1. tetragonal lithium orthovanadate (I4̄2m, no. 121): G0W0 with spin-orbit coupling calculated band gap E_g 6.92 eV; vs experimental value: Li3VO4 (Pmn21): optical gap 3.87 eV (single crystal, UV-visible transmission edge)
2. cubic Ra₂CmNbO₆ (Fm3̄m, no. 225): HSE06 calculated band gap E_g 3.54 eV
3. orthorhombic SnICl (Pnma, no. 62): HSE06 calculated band gap E_g 3.10 eV
4. monoclinic Sr₂GaPaO₆ (P2₁/c, no. 14): r2SCAN calculated band gap E_g 3.62 eV
5. anti-PbCl2-type caesium sulphide: r2SCAN+rVV10 calculated band gap E_g 2.80 eV
6. hexagonal RbLuMg₃Se₅ (P6₃mc, no. 186), start: r²SCAN: GW (G0W0@r2SCAN) calculated band gap E_g 4.04 eV
7. Ra2BiScO6 (Fm-3m): HSE06 calculated band gap E_g 3.15 eV
8. tetragonal Ag₄(AsO₄)Cl (I4̄, no. 82): DD-RSH-CAM with spin-orbit coupling calculated band gap E_g 2.86 eV